1. WMo (space group Cmme), +0.75% biaxial strain in the (001) plane: DFT-PBEsol a 3.161 angstrom, lattice constant b 4.476 angstrom, lattice constant c 8.829 angstrom, mass per unit volume 14.88 g/cm3, mean nearest-neighbour distance 2.708 angstrom, distance from tungsten to the closest atom in its first coordination shell 2.714 angstrom
2. B2 RuZr (space group Pm-3m): DFT-PBEsol a 3.232 angstrom, mass per unit volume 9.456 g/cm3, mean nearest-neighbour distance 2.799 angstrom; vs experiment: a = 3.25 Å (diffraction)
3. Au4In7Bi (space group Amm2, orthorhombic), +0.8% biaxial strain in the (100) plane: DFT-PBE a 4.712 angstrom, lattice constant b 9.657 angstrom, lattice constant c 13.52 angstrom, mass per unit volume 9.717 g/cm3, mean nearest-neighbour distance 2.889 angstrom, distance from indium to the closest atom in its first coordination shell 2.856 angstrom
4. GdV2Fe10 (space group Immm, orthorhombic): PBE+U a 4.680 angstrom, lattice constant b 8.456 angstrom, lattice constant c 8.528 angstrom
5. GaAl2P2As (space group Imm2): DFT-PBEsol a 3.916 angstrom, lattice constant b 3.917 angstrom, lattice constant c 16.56 angstrom, mass per unit volume 3.408 g/cm3, mean nearest-neighbour distance 2.385 angstrom
6. SnSi6Ge7 (space group R3m, rhombohedral), +2% uniaxial strain along [0001]: DFT-PBEsol a 3.953 angstrom, lattice constant c 69.68 angstrom, mass per unit volume 4.202 g/cm3, mean nearest-neighbour distance 2.429 angstrom, distance from germanium to the closest atom in its first coordination shell 2.403 angstrom, longest Ge–X distance (X = first-shell neighbor) 2.671 angstrom
7. hexagonal pentatitanium trisilicide: DFT (LDA) a 7.351 angstrom, lattice constant c 5.024 angstrom, mass per unit volume 4.571 g/cm3, mean nearest-neighbour distance 2.524 angstrom; vs experiment: a = 7.444, c = 5.143 Å (hexagonal), density = 4.32 g/cm³ (hexagonal, theoretical density)
8. PtNi5Si3 (space group Amm2, orthorhombic): DFT-PBEsol (remark: doubtful) a 3.068 angstrom, lattice constant b 10.73 angstrom, lattice constant c 6.326 angstrom, longest Pt–X distance (X = first-shell neighbor) 2.390 angstrom
9. GaB3N2P2 (space group P2_1/m, monoclinic): PBE+D3(BJ) a 5.309 angstrom, lattice constant b 3.026 angstrom, lattice constant c 13.13 angstrom, mass per unit volume 3.025 g/cm3, mean nearest-neighbour distance 1.690 angstrom, ∠(a, c) of the conventional cell 90.83 degrees
10. CaHfCu7Hg3 (space group Pm, monoclinic): DFT-PBEsol a 4.949 angstrom, lattice constant b 4.088 angstrom, lattice constant c 9.700 angstrom, mass per unit volume 10.75 g/cm3, mean nearest-neighbour distance 2.551 angstrom, ∠(a, c) of the conventional cell 95.33 degrees
11. Li4MnCo3O8 (space group R-3m), -2% biaxial strain in the (0001) plane: DFT-PBE a 5.607 angstrom, lattice constant c 14.27 angstrom, mass per unit volume 4.967 g/cm3, mean nearest-neighbour distance 1.970 angstrom, distance from cobalt to the closest atom in its first coordination shell 1.930 angstrom, longest Co–X distance (X = first-shell neighbor) 1.937 angstrom
12. SiGe (space group Cm): DFT-PBE a 13.16 angstrom, lattice constant b 3.969 angstrom, lattice constant c 5.610 angstrom, mass per unit volume 3.785 g/cm3, mean nearest-neighbour distance 2.403 angstrom, ∠(a, c) of the conventional cell 115.2 degrees
13. GaSc3O6 (space group R-3, rhombohedral), at 3 GPa: DFT-PBE a 5.281 angstrom, lattice constant c 14.62 angstrom, mass per unit volume 4.240 g/cm3, mean nearest-neighbour distance 2.038 angstrom, distance from gallium to the closest atom in its first coordination shell 2.026 angstrom, longest Ga–X distance (X = first-shell neighbor) 2.026 angstrom
14. Mn4Ir3RhSi4 (space group Pm), -2.4% uniaxial strain along [010]: DFT-PBE a 6.087 angstrom, lattice constant b 3.756 angstrom, lattice constant c 7.301 angstrom, mass per unit volume 10.06 g/cm3, mean nearest-neighbour distance 2.447 angstrom, distance from iridium to the closest atom in its first coordination shell 2.348 angstrom
15. Zn2MnO4 (space group P4_122, tetragonal): PBE+U a 6.021 angstrom, lattice constant c 8.378 angstrom
16. HfGe2Si3N8 (space group C2), -2% biaxial strain in the (001) plane: DFT (r2SCAN) a 9.359 angstrom, lattice constant b 6.504 angstrom, lattice constant c 6.488 angstrom, mass per unit volume 5.836 g/cm3, mean nearest-neighbour distance 1.753 angstrom, distance from silicon to the closest atom in its first coordination shell 1.691 angstrom